Simulation summary

Compound  Space group  Case  Method  Theoretical bandgap [eV]  experiment
orthorhombic Pb4Zr2Sb2O13  Imm2, orthorhombic  at 6 GPa  GLLB-SC  3.27  -
rhombohedral LiRhO2  R-3m, rhombohedral  -  r²SCAN  1.06  -
wurtzite AlN  P63mc  -0.5% biaxial strain in the (0001) plane  GW (G0W0 from PBE)  5.61  unstrained AlN (P63mc): band gap = 6.0 eV (direct)
W2Se3S  -  two-dimensional structure, +2% biaxial strain in its plane  HSE06  1.99  -
CsKNiF6  F-43m  on the lattice of CsRbNiF6  HSE06  4.34  -
rhombohedral YAlO3  R32, rhombohedral  -1% biaxial strain in the (0001) plane  HSE06@PBE  6.19  -
orthorhombic Sr3P4  Fdd2, orthorhombic  -  HSE06@PBE  1.53  -
V2S3Se  -  sheet  r2SCAN+rVV10  0.50  -
tetragonal MgSnGe2O4  I4mm, tetragonal  at 2 GPa  r2SCAN0  2.51  -
rhombohedral Hf2Ti2CN3  R-3m, rhombohedral  +1.5% uniaxial strain along [0001]  PBE  0.00  -
Ru2NiAl3  Pmmm  +0.75% uniaxial strain along [100]  PBE  0.00  -
orthorhombic AgAu2Sn  Pmm2, orthorhombic  +3.6% uniaxial strain along [010]  r2SCAN+rVV10  0.00  -
B1 CaSe  -  -  HSE06  2.95  band gap = 3.85 eV (NaCl type, single crystal, 2 K, indirect, X conduction band to Γ valence band)
trigonal WMo3Se2Te6  P3m1, trigonal  -  revPBE  0.26  -
Y2AlSi2  Immm  +1.5% uniaxial strain along [010]  LDA  0.00  -
orthorhombic GeSn4C  Imm2, orthorhombic  -  r²SCAN  0.00  -
Mo2SSe3  -  two-dimensional structure, +3.2% uniaxial strain along a shortest lattice vector  GFN1-xTB (tight binding)  1.09  -
orthorhombic HgBe2S2Se  Imm2, orthorhombic  -  HSE06@PBE  2.11  -
monoclinic Sb4S3Se3  P2/m, monoclinic  -  r2SCAN+D3(BJ)  0.32  Sb4S3Se3 (alloy, Pnma): band gap = 1.33 eV (nanostructure, optical absorption)
trigonal TiSiC2  P3m1, trigonal  on the lattice of ZrSiC2  revPBE  0.94  -
rocksalt CsBr  -  -3% biaxial strain in the (001) plane  PBE  4.37  unstrained CsBr (Pm-3m): band gap = 7.3 eV
monoclinic GeSi3O8  C2, monoclinic  -  HSE06@PBE  6.74  -
monoclinic Na6SnWO8  P2, monoclinic  +2.4% biaxial strain in the (001) plane  PBE  2.50  -
trigonal AgCuCl2  P3m1, trigonal  at 4 GPa  PBEsol  0.36  -
cubic WO3  -  -  HSE06@PBE  2.18  WO3 (P21/c): band gap = 2.8 eV (approximate)
rhombohedral H3Cu2O3Cl  R-3m, rhombohedral  +0.8% biaxial strain in the (10-10) plane  r²SCAN  0.00  -
MgHg3Te4  Pm  -  PBE  0.00  -
hexagonal AlBNAs  P-6m2, hexagonal  -  HSE06  1.00  -
α-CsCl  -  -0.75% biaxial strain in the (001) plane  HSE06  6.74  unstrained CsCl (Pm-3m): band gap = 8.2 eV
2H-SiC  -  +1% biaxial strain in the (0001) plane  GW (G0W0 from PBE)  3.27  unstrained SiC (2H, P63mc): band gap = 3.3 eV (298 K, indirect, approximate)
W4S5Se3  P1  -  GW (G0W0 from PBE)  1.25  -
rhombohedral PbCdTe2  R3m, rhombohedral  -  HSE06@PBE  1.42  -